Computed values

Q: What does DD-RSH-CAM give for monoclinic F1 In1 Mo1 O4 (C2/m, no. 12)?
A: The calculated E_g is 7.76 eV.

Q: What does HSE06 give for orthorhombic Ba4 Se1 Te3 (Cmmm, no. 65) (+0.8% biaxial strain in the (001) plane)?
A: The calculated E_g is 2.38 eV.

Q: What does r2SCAN give for orthorhombic Au1 In1 Ni1 (Imma, no. 74) (+3% uniaxial strain along [010])?
A: The calculated E_g is 0.00 eV.

Q: What does HSE06 give for tetragonal Au1 Ge1 La1 Zn2 (I4mm, no. 107)?
A: The calculated E_g is 0.00 eV.

Task: estimate the r2SCAN result for cubic potassium tantalate (+3.6% shear strain between [001] and [110]).
Answer: calculated E_g 2.55 eV
Experimentally, unstrained KTaO3 (Pm-3m) has a band gap of 3.6 eV (powder, diffuse reflectance absorption spectroscopy).

Q: What does HSE06 give for Li6NCl3 (P-3m1)?
A: The calculated E_g is 3.26 eV.

Q: What does HSE06 give for monoclinic Ba4 N1 P1 (P2/m, no. 10)?
A: The calculated E_g is 0.00 eV.

Task: estimate the mTASK result for rhombohedral Ba3 S4 Sr1 (R-3m, no. 166).
Answer: calculated E_g 4.28 eV